r2SCAN0 run on LiCrGe2O6 (space group No. 14) finished: net magnetic moment = 0.30 μB per atom
PBE0 run on Ba2GdInTe5 (space group No. 36) (remark: in its own antiferromagnetic order) finished: net magnetic moment = 0.00 μB per atom
rev-vdW-DF2 run on Th2S3 (space group Pnma) finished: net magnetic moment = 0.00 μB per atom
r2SCAN meta-GGA run on NiSO4·H2O (space group C2/c) (remark: in its own antiferromagnetic order) finished: net magnetic moment = 0.00 μB per atom
r2SCAN0 run on B2 HfCo finished: net magnetic moment = 0.50 μB per atom
revPBE+D3 run on tetragonal FeTe (space group P4/nmm) finished: net magnetic moment = 1.01 μB per atom
RPBE run on B20 MnSi (space group P213) finished: net magnetic moment = 0.50 μB per atom [experimental value: saturation moment per atom 0.2 μB (cubic B20, single crystal, SQUID magnetometry)]
vdW-DF3-opt2 run on Magnéli phase tetravanadium heptoxide finished: net magnetic moment = 0.55 μB per atom